1. Ni3Bi2S2 [Cmcm], without spin polarization: r2SCAN mean atomic volume 18.3 Å^3/atom; vs experiment: Ni3Bi2S2 (C2/m): volume = 18.28 Å³/atom (diffraction)
2. LiCu2Al [Fm-3m]: r2SCAN mean atomic volume 12.4 Å^3/atom
3. SrPdF4 [P42/mmc]: r2SCAN+rVV10 mean atomic volume 16.9 Å^3/atom
4. Li7N2F [R3m]: HSE06 mean atomic volume 9.7 Å^3/atom
5. MoNiBe [Cmcm]: r2SCAN mean atomic volume 11.1 Å^3/atom
6. Li2Mn2OS2 [I4/mmm]: r2SCAN mean atomic volume 15.0 Å^3/atom
7. 2H-AuAlO2 [P63/mmc]: r2SCAN mean atomic volume 11.1 Å^3/atom
8. L12 VAl3 [Pm-3m]: r2SCAN mean atomic volume 15.1 Å^3/atom
9. NiPdPt2S4 [Cmmm]: r2SCAN+rVV10 mean atomic volume 17.7 Å^3/atom
10. LiBC [P-6m2]: r2SCAN mean atomic volume 7.7 Å^3/atom
11. AgCdInI6 [C2]: PBE mean atomic volume 83.8 Å^3/atom
12. HgO [P3112]: r2SCAN+D4 mean atomic volume 17.1 Å^3/atom; vs experiment: HgO (Imm2): volume = 16.13 Å³/atom (diffraction)
13. PdSeS [C2/m]: r2SCAN+rVV10 mean atomic volume 19.3 Å^3/atom
14. Ba2VWO6 [P1]: r2SCAN+U mean atomic volume 13.7 Å^3/atom
15. LiZr5Ga3 [R-3c]: r2SCAN mean atomic volume 19.4 Å^3/atom
16. MnBO3 [R-3]: HSE06 mean atomic volume 9.1 Å^3/atom